Calculations on Fe6VGe (space group #166) with r2SCAN meta-GGA yield an average volume per atom of 12 Å³/atom.
Calculations on In2Ir4SrGe4 (space group #121) with r2SCAN meta-GGA yield a bulk modulus B of 145 GPa.
With r2SCAN meta-GGA, we obtain for NdAu2Ge2 (space group I4/mmm) a formation energy from the elements of -0.6 eV per atom.
Calculations on LuYO4 (space group #8) with DD-r2SCANH with spin-orbit coupling yield an offset of the lowest direct gap above the band gap computed with DD-r²SCANH of 0.15 eV.
Calculations on Zn4TeS3(1 1 0) (space group #215) with r2SCAN+rVV10 yield an electron affinity (semilocal DFT) of 4.21 eV and an ionisation potential from a semi-local functional of 5.90 eV.
Calculations on Ga11O15N(0 0 1) (space group #1) with r2SCAN meta-GGA yield a surface energy of 1.3 J/m^2.
With r2SCAN+rVV10, we obtain for FeBiSr2Se5 (space group #62) a maximum atomic magnetic moment μ_max of 3.46 Bohr magnetons, a saturation magnetization of 0.00 T and a min(E_non-FM) − EFM of -40 meV per magnetic atom.
Calculations on RuV3Zr2(21-30) (space group #194) with r2SCAN meta-GGA yield a workfunction of 3.7 eV.
With r2SCAN, from the Fermi surface, we obtain for AlGaFe (space group #129) a mean plasma energy ħω_p of 0.89 eV.
Calculations on ZnNdAsO (space group #129) with HSE06 hybrid DFT (remark: 4f levels left out) yield a calculated smallest direct band-gap energy Eg,dir of 1.61 eV and a calculated band-gap energy (incl. SOC) of 1.50 eV. In experiments on ZnNdAsO (P4/nmm), the band gap is 1.9 eV (optical).
Calculations on PbNiMg4(0 0 1) (space group #71) (non-spin-polarized) with r2SCAN meta-GGA yield a workfunction of 4.0 eV.
With HSE06+MBD-FI (on r2SCAN+rVV10's structures), we obtain for tetragonal SnBaF4 (scheme: MBD-FI, parts: layers) a HSE06 exfoliation energy per unit area with many-body dispersion (MBD-FI) of 17.3 meV Å⁻².
With r2SCAN meta-GGA, we obtain for Cd2CaAs2 (space group #164) a magnetization M of 0.0 μ_B/atom.
With r2SCAN+rVV10, we obtain for ZnBaGe (space group #194) a theoretical density of 5.61 g/cm^3, a signed distance to the hull of all other phases (positive above) of -44 meV atom⁻¹, a cohesive energy Ec of 3.26 eV per atom and a density of states at the Fermi level of 0.17 per eV per atom.
With HSE06 hybrid DFT, we obtain for Re2ZnO8 (space group #164) a calculated VBM–CBM gap of 5.6 eV.
Calculations on beta-Pd2As(30-32) with r2SCAN meta-GGA yield a surface energy of 0.8 J/m^2.
Calculations on TiMnLu2O6 (space group #14) with r2SCAN+U yield an average volume per atom of 11 Å³/atom.
Calculations on Ge4TeSe3 (space group R3m) with r2SCAN+rVV10 yield a theoretical density of 5.56 g/cm^3, a signed distance to the hull of all other phases (positive above) of 66 meV atom⁻¹ and a cohesive energy Ec of 3.48 eV per atom.
Calculations on chalcopyrite GaAgTe2(2 1 1) with r2SCAN+rVV10 yield a surface energy of 0.5 J/m^2.
Calculations on face-centered cubic Co(3 3 1) with r2SCAN meta-GGA yield a workfunction of 4.6 eV. When Co (fcc, Fm-3m) is measured, the work function is 5 eV.
Calculations on W8TiAl15O48 (space group #149) with r2SCAN meta-GGA yield a maximum atomic magnetic moment μ_max of 0.15 Bohr magnetons, a saturation magnetization of 0.02 T and a magnitude of the spin polarisation of the Fermi-level density of states of 91 %.
With HSE06 hybrid DFT, we obtain for CuCsO (space group #139) a calculated VBM–CBM gap of 2.5 eV.
With r2SCAN meta-GGA, we obtain for Ir5Sc2SiB2 (space group #127) an average volume per atom of 13 Å³/atom. In experiments on it, the volume is 13.06 Å³/atom (diffraction).
With G0W0 from r2SCAN, we obtain for ZnMgRb2F6 (space group #123) (start: r²SCAN, carriers: holes) a minimum directional hole effective mass (G₀W₀) of 0.82 mₑ, a hole mass mh at the G_0W_0 level (max. over directions) of 5.79 mₑ, an assured G0W0 hole DOS effective mass of 2.93 mₑ, a hole Fermi-surface complexity factor from one-shot GW of 1.9 and an assured hole complexity factor (G0W0) of 1.9.